Calculated properties

Compound	Space group	System	Theory	Result	observed
ZrRu2Nb2N5	Imm2	-	PBE	distance from nitrogen to the furthest atom in its first coordination sphere 2.316 Å	-
perovskite lanthanum titanium trioxide	Pnma	-	PBE	volume 12.5 Å³ per atom	volume 12.52 Å³/atom (diffraction)
HfSnSe4	P2/m	-	PBE+D3(BJ)	formation energy per atom -0.80 eV/atom	-
La2Y2N3F3	Pm	-	PBE	distance from fluorine to the closest atom in its first coordination shell 2.290 Å; distance from fluorine to the furthest atom in its first coordination sphere 3.156 Å	-
HgZn2Sn3P6	P-4m2	+3% biaxial strain in the (001) plane, other dimensions held	PBEsol+D3	calculated band gap 0.00 eV	-
Fe4Co2PtNi	Amm2	-1.2% uniaxial strain along [100]	PBEsol	net spin moment 1.88 μB per atom	-
defect chalcopyrite cadmium gallium selenide	-	-	PET-OMAD-S (machine-learned potential)	volume 25.3 Å³ per atom	volume 25.28 Å³/atom (diffraction)
calomel (mercurous chloride)	-	-	r2SCAN+D3(BJ)	calculated band gap 2.68 eV	band gap 3.5 eV